DFT results

## hematite (Fe2O3)
r2SCAN+U+rVV10 results
volume: 10.1 Å³/atom
experiment: volume 10.09 Å³/atom (diffraction)

## monoclinic NbCoO4 (No. 12)
r2SCAN+rVV10 results
volume: 11.6 Å³/atom
experiment: volume 11.76 Å³/atom (diffraction)

## monoclinic Bi6Y5Ca (No. 12)
r2SCAN+rVV10 results
volume: 31.6 Å³/atom

## orthorhombic Rh5LaSi2 (No. 71)
DFT (r2SCAN) results
volume: 16.1 Å³/atom

## YHgIn (P63mc)
DFT (r2SCAN) results
volume: 24.8 Å³/atom

## trigonal Zn2Pt2Ca3P4 (No. 164)
DFT (r2SCAN) results
volume: 19.6 Å³/atom

## Ra3SnO4 (Pmn21)
DFT (r2SCAN) results
volume: 21.9 Å³/atom

## HfGaGe (Cmcm)
DFT (r2SCAN) results
volume: 17.6 Å³/atom

## Ag3ZnIn3 (R-3)
DFT (r2SCAN) results
volume: 21.4 Å³/atom

## tetragonal In3AgAs2Te2 (No. 115)
HSE06+D3 results
volume: 29.7 Å³/atom

## rhombohedral AlZn4 (No. 166)
DFT (r2SCAN) results
volume: 14.7 Å³/atom

## cubic Sn8Ga7Pt8Ru (No. 216)
DFT-PBEsol results
volume: 19.7 Å³/atom

## Rb3FeCl5 (I422)
r2SCAN+U+rVV10 results
volume: 29.6 Å³/atom

## Sc5Ge3 (P63/mcm), no spin
DFT (r2SCAN) results
volume: 20.1 Å³/atom

## tetragonal Cu2BiO4 (No. 88)
r2SCAN+rVV10 results
volume: 11.4 Å³/atom

## monoclinic Ta2Ti4C5 (No. 12)
DFT (r2SCAN) results
volume: 11.4 Å³/atom